{"formula": "Y2Fe4Si3Ge", "sg": "Amm2", "case": "-1.2% biaxial strain in the (001) plane", "xc": "DFT-r2SCAN", "remark": "without LO-TO splitting", "highest Γ-point phonon frequency [1/cm]": 441}
{"formula": "Zr2Cd", "sg": "P63/mmc", "xc": "DFT-r2SCAN", "remark": "without LO-TO splitting", "highest Γ-point phonon frequency [1/cm]": 178}
{"formula": "Mg2NiZn", "sg": "Fm-3m", "xc": "vdW-DF-C09", "DOS within ~0.2 eV of EF [states/eV per atom]": 0.376, "⟨vF⟩ [10⁵ m/s]": 8.594}
{"formula": "Pd5Ge", "sg": "R32", "xc": "DFT-HSE06", "remark": "without LO-TO splitting", "highest Γ-point phonon frequency [1/cm]": 225}
{"formula": "NbC", "sg": "Cmcm", "xc": "r2SCAN+SOC", "formation energy from the elements [eV per atom]": -0.33, "expt.": "NbC (Fm-3m): formation enthalpy = -138.9 kJ/mol (298 K)"}
{"formula": "ordered Hf0.5Ti0.5N", "sg": "I41/amd", "case": "fixed HfZrN2 cell", "xc": "DFT-r2SCAN", "avg. NN distance rNN [Å]": 2.270, "average Ti-site bond length (6 nearest neighbors) [Å]": 2.283}
{"formula": "Sc3Zn2Al", "sg": "P-3m1", "xc": "WC", "DOS within ~0.2 eV of EF [states/eV per atom]": 0.807}
{"formula": "4H-SnS2", "case": "-1.2% [11-20] uniaxial strain", "xc": "rev-vdW-DF2", "calculated Eg (direct) [eV]": 1.313, "expt.": "unstrained SnS2 (P-3m1): smallest direct gap = 2.88 eV (optical measurement)"}
{"formula": "V6PdSi", "sg": "Pm-3", "xc": "PET-OMAD-S (machine-learned potential)", "volume [Å3/atom]": 12.9}
{"formula": "TiO2-II", "sg": "Pbcn", "xc": "SevenNet-0 (machine-learned potential)", "volume [Å3/atom]": 10.5, "expt.": "TiO2 (P42/mnm): volume = 10.41 Å³/atom (diffraction)"}
{"formula": "BaCa8As5P", "sg": "P1", "xc": "DFT-r2SCAN", "volume [Å3/atom]": 29.7}
{"formula": "NaAlSnSe4", "sg": "I-4", "xc": "DFT-PBEsol", "elastic modulus C44 [GPa]": 11.98, "ν (Hill average)": 0.301, "polycrystalline P-wave velocity [km s⁻¹]": 2.714, "aggregate shear-wave velocity VS [km s⁻¹]": 1.447, "Debye temperature from elastic constants [K]": 157.2}